DFT results

* ScRhCu2 (P4/mmm): PET-MAD-S 1.6 (machine-learned potential) (remark: without LO-TO splitting) highest phonon wavenumber at q = 0 (without LO–TO splitting) 265 cm-1
* F6MoRb (R-3): GGA-PBEsol (remark: without LO-TO splitting) highest phonon wavenumber at q = 0 (without LO–TO splitting) 658 cm-1
* CdH2O2 (Cm), +1% equibiaxial strain in (001): r2SCAN meta-GGA (remark: without LO-TO splitting) highest phonon wavenumber at q = 0 (without LO–TO splitting) 3774 cm-1 [lab value: unstrained CdH2O2 (P-3m1): highest zone-centre phonon 3607 cm⁻¹ (powder, infrared absorption)]
* CdMgP4Si2 (I-4), -2.4% equibiaxial strain in (001): HISS (remark: without LO-TO splitting) highest phonon wavenumber at q = 0 (without LO–TO splitting) 517 cm-1